Calculated properties

Formula  Space group  System  Method  Remark  Computed band gap [eV]  experimental value
Sn3Pt2S8Se2  P3m1, no. 156  -1.5% axial strain along [11-20] at fixed cross-section  r2SCAN+D3(BJ)  -  0.6  -
SnWS4 (tin tungsten sulfide)  P2/m, no. 10  -  optB88-vdW  -  0.0  -
CsKH2I4  I422, no. 97  -  r2SCAN+SOC  -  3.9  -
InAlAsBi  Pmmn, no. 59  -  HSEsol  -  0.0  -
Ga2AlN2As  P3m1, no. 156  under an applied pressure of 2 GPa  r2SCAN+SOC  -  0.0  -
LaBrI2  Cmcm, no. 63  -  HSE06+D3  -  3.3  -
GaAl5NAs5  P3m1, no. 156  -  HSEsol  -  0.6  -
wolframite-type NiMoO4  P2/c  -3% biaxial strain in the (001) plane  DFT (PBEsol)  not the ground state  0.0  unstrained NiMoO4 (P2/c): band gap = 1.7 eV (polycrystal, 295 K, optical reflectance edge)